Calculated properties

crystal & space group & system & theory & mean atomic volume [Å³ per atom] & expt. \\
\hline
PrCoGe & P4/nmm, No. 129 & non-spin-polarized & r²SCAN & 20.0 & PrCoGe (P4/nmm): volume = 19.67 Å³/atom (diffraction) \\
silicon diselenide & Pna21, No. 33 & - & r²SCAN & 26.2 & SiSe2 (Ibam): volume = 28.28 Å³/atom (diffraction) \\